DFT results

We ran MS0 on the (110) face of Cs$_{2}$SeCl$_{6}$ (Fm$\bar{3}$m) (film thickness 3.6 Å) and found that its calculated direct band gap is 3.494 eV. Measurements on TiSrO3 (cubic perovskite, Pm-3m) find a smallest direct gap of 3.75 eV (Γ-Γ). We ran HSE12 on TiSrO$_{3}$ (P2$_{1}$/m) and found that its calculated direct band gap is 6.421 eV. When the (110) face of CeYbSe$_{3}$ (Cmcm) (film thickness 7.6 Å) is calculated with DFT-HSE06, the calculated direct band gap is 0.505 eV. We ran DFT-HSE06 on Mg$_{3}$SeTe$_{2}$ (Cc) and found that its calculated direct band gap is 3.153 eV. We ran DFT (LDA) on LiBaBi (P4/nmm) (remark: doubtful: the gap is so narrow that the bands may be crossed or inverted) and found that its calculated direct band gap is 0.094 eV. We ran optB88-vdW on TlRbI$_{2}$ (R$\bar{3}$m) and found that its calculated direct band gap is 2.922 eV. When the (110) surface of Tl2Pb2Se3 (C2/m) (12.4 Å film) is calculated with DFT-HSE06, the calculated direct band gap is 1.774 eV. When Cd$_{2}$MgO$_{3}$ (Cc) is calculated with TASK, the calculated direct band gap is 1.931 eV. Experiment gives BiSeBr (Pnma) a smallest direct gap of 1.54 eV (film, room-temperature photoluminescence peak). When a two-dimensional (2D) nanosheet of BiSeBr (P6$_{3}$mc) (3 ML) is calculated with LDA (VWN), the calculated direct band gap is 1.096 eV. We ran DFT-HSE06 on the (010) surface of Al5P4As (Cm) (7.8 Å film) and found that its calculated direct band gap is 2.217 eV. When the (110) face of Al$_{2}$GeTe (I$\bar{4}$2d) (film thickness 14.8 Å) is calculated with DFT-HSE06, the calculated direct band gap is 1.289 eV. Measurements on bulk Sb2S3 (Pnma) find a smallest direct gap of 1.72 eV (single crystal, optical absorption). We ran HSE06+D3 on a two-dimensional (2D) nanosheet of Sb$_{2}$S$_{3}$ (P$\bar{1}$) (1 monolayer) and found that its calculated direct band gap is 3.315 eV and its harmonic mean of the directional hole effective masses is 1.187 m_0. We ran DFT-PBEsol on AgScSrTe$_{3}$ (P2$_{1}$/m) and found that its calculated direct band gap is 0.362 eV. We ran DFT-PBEsol on NaRb$_{2}$P (P6$_{3}$/mmc) and found that its calculated direct band gap is 0.308 eV. When a sheet of NbSe2I2 (C2/m) (2 layers) is calculated with HSE06+D3, the calculated direct band gap is 2.018 eV. We ran HISS+SOC on the (101) face of Ga$_{2}$HgPo$_{4}$ (I$\bar{4}$2m) (film thickness 16.5 Å) and found that its calculated direct band gap is 0.413 eV. In experiments on bulk ZrSnS3 (Pnma), the band gap is 1.16 eV (powder, optical measurement). We ran DFT-r2SCAN on the (010) face of ZrSnS$_{3}$ (Pnma) (film thickness 7.4 Å) and found that its calculated direct band gap is 1.932 eV. In experiments on SrTa2O6 (orthorhombic, Pnma), the band gap is 4.4 eV. We ran r²SCAN+rVV10 on SrTa2O6 (C2/m) and found that its calculated direct band gap is 4.686 eV. We ran HSE06+D3 on a sheet of HfZr2S6 (R-3) (2 layers) and found that its calculated direct band gap is 2.450 eV. We ran DFT-PBEsol on the (11$\bar{2}$0) face of GaAcF$_{6}$ (R$\bar{3}$m) (film thickness 3.6 Å) and found that its calculated direct band gap is 5.983 eV. When the (100) face of Al$_{2}$CaTe$_{4}$ (P4/nbm) (film thickness 4.0 Å) is calculated with HSE03, the calculated direct band gap is 2.752 eV. When La$_{2}$UO$_{6}$ (P$\bar{3}$m1) is calculated with BLYP, the calculated direct band gap is 1.842 eV. When the (0001) surface of Ba3IrC3N3 (P63/m) (11.4 Å film) is calculated with N12-SX, the calculated direct band gap is 0.796 eV. When the (11$\bar{2}$0) face of Lu$_{2}$Te$_{3}$ (R$\bar{3}$) (film thickness 11.0 Å) is calculated with DFT-HSE06, the calculated direct band gap is 1.819 eV.